First-principles data

Calculations on Li2Fe12P7 (P-6) with GGA-PBE yield a volume of 11.5 A^3/atom. Calculations on monoclinic Sc₃Al₂N₅ (#12) with GGA-PBEsol yield an enthalpy of formation of -1.72 eV per atom. With HSE, we obtain for trigonal GaAlN₂ (#156) (+1% uniaxial strain along [11-20]) a computed smallest valence-to-conduction band gap at the same k-point of 4.162 eV. With PBE+D3(BJ), we obtain for SnReS4 (P-6m2) (-1.5% uniaxial strain along [1-100]) a density of states within about 0.2 eV of the Fermi energy of 0.376 states/eV per atom, a total energy per atom referenced to zero strain of 1.075 meV per atom and an axial stress under uniaxial loading (tensile positive) of -1.458 GPa. When unstrained BiInO3 (Pnma) is measured, the volume is 13.99 Å³/atom (diffraction). Calculations on orthorhombic BiInO₃ (#62) (+2% biaxial strain in the (001) plane) with PET-OMAD-S+D3(BJ) (machine-learned potential) yield a volume of 13.6 A^3/atom. With GGA-PBEsol, we obtain for CoAl2O4 (Fd-3m) (+2.4% biaxial strain in the (001) plane) a lowest ω_opt(Γ) (< 0 if imaginary) of 177.8 cm-1. With GGA-PBE, we obtain for TiNbSi2 (Pmmm) (-1.5% uniaxial strain along [010]) a density of states within about 0.2 eV of the Fermi energy of 0.579 states/eV per atom, an avg. Fermi velocity v_F of 4.629 10⁵ m/s, a total energy per atom referenced to zero strain of 1.761 meV per atom and an axial stress under uniaxial loading (tensile positive) of -2.317 GPa. Calculations on trigonal Mo₄AlCP₂ (#164) with SevenNet-0 (machine-learned potential) yield a Hill shear modulus of 48.44 GPa, an E_VRH of 134.6 GPa, a c11 of 253.9 GPa, a c12 of 172.0 GPa, a c13 of 167.0 GPa and a c33 of 316.7 GPa. With PET-OMat-S (machine-learned potential), we obtain for trigonal Cd₃HgSTe₃ (#156) a lowest ω_opt(Γ) (< 0 if imaginary) of 21.36 cm-1. Measurements on BiSbTe3 (alloy, R-3m) find a highest zone-centre phonon of 155.5 cm⁻¹ (Raman). With PBE+D3(BJ), we obtain for rhombohedral BiSbTe₃ (#160) (remark: without LO-TO splitting) a highest Γ-point phonon frequency of 159 cm-1. Calculations on trigonal PbCdTe₂ (#156) (at 0.5 GPa) with LDA yield a volume of 37.1 A^3/atom. With GGA-PBEsol, we obtain for orthorhombic CsFeS₂ (#71) (+3% biaxial strain in the (001) plane, other dimensions held) a magnetic moment per atom of 0.00 μ_B/atom.